First-principles data

Formula & Space group & System & Method & Remark & Volume [Å³/atom] & lab value \\
\hline
rock-salt ScSb & Fm-3m & - & DFT-PBEsol & - & 24.4 & volume = 25.14 Å³/atom (diffraction) \\
Sc$_{5}$YGaN$_{7}$ & R3m, #160 & - & DFT (r2SCAN) & - & 11.6 & - \\
MgZn$_{5}$SiO$_{8}$ & Immm, #71 & - & DFT (r2SCAN) & - & 10.0 & - \\
SnPbGe$_{4}$Si$_{10}$ & Amm2, #38 & - & PET-OMAD-S (machine-learned potential) & - & 22.4 & - \\
Rh$_{3}$Pt$_{2}$Ni & P3m1, #156 & - & DFT-PBEsol & not the ground state & 13.7 & - \\
CrInAl$_{2}$ & I4/mmm, #139 & - & BEEF-vdW & - & 16.9 & - \\
PrMo2Si2C & P4/mmm & -1.5% biaxial strain in the (001) plane & DFT-PBEsol & - & 15.5 & unstrained PrMo2Si2C (P4/mmm): volume = 16.01 Å³/atom (295 K, diffraction) \\
rocksalt indium phosphide & Fm$\bar{3}$m, #225 & -0.5% biaxial strain in the (001) plane & GFN1-xTB (tight binding) & - & 19.9 & unstrained InP (F-43m): volume = 25.41 Å³/atom (diffraction) \\
NiPt & Amm2, #38 & - & PET-OMat-S (machine-learned potential) & - & 13.5 & - \\
LaNiO$_{3}$ & R$\bar{3}$c, #167 & - & MACE-MPA-0 (machine-learned potential) & - & 11.9 & volume = 11.30 Å³/atom (diffraction) \\
C2N2S2Se & Pnma & at 1.5 GPa & r2SCAN+D4 & - & 17.7 & C2N2S2Se (Pnma) at ambient pressure: volume = 20.39 Å³/atom (diffraction) \\
Co3Ni2GeSi4 & Amm2 & - & DFT (r2SCAN) & - & 10.9 & - \\